Simulation summary

Calculations on Re3B in Cmcm (at 6 GPa) with r²SCAN yield a volume per atom of 12.1 Å^3/atom. Measurements on Re3B (Cmcm) at ambient pressure find a volume of 12.21 Å³/atom (diffraction).
With GGA-PBE, we obtain for ordered Sn₀.₅Ge₀.₄Si₀.₁ in R3m a volume per atom of 29.8 Å^3/atom.
Calculations on HfN₆Nb₄Ta in P3m1 with MACE-MPA-0 (machine-learned potential) yield a volume per atom of 11.0 Å^3/atom.
Calculations on CHf₂N₂Ti in Imm2 (+1.5% biaxial strain in the (001) plane) with GGA-PBEsol yield a volume per atom of 11.3 Å^3/atom.
With GFN1-xTB (tight binding), we obtain for ordered Ge₀.₂Si₀.₈C in I-4m2 a volume per atom of 11.5 Å^3/atom.
With PBE+D3(BJ), we obtain for trigonal Se (at 0.5 GPa) a volume per atom of 23.9 Å^3/atom. Experiment gives Se (P3221) at ambient pressure a volume of 27.10 Å³/atom (diffraction).
Calculations on ordered Cd₀.₆₂₅Hg₀.₃₇₅Te in Pm (-3% biaxial strain in the (010) plane) with DFT-LDA yield a volume per atom of 32.5 Å^3/atom.
Calculations on Al₂GaN₆Sc₃ in Amm2 with r²SCAN yield a volume per atom of 11.9 Å^3/atom.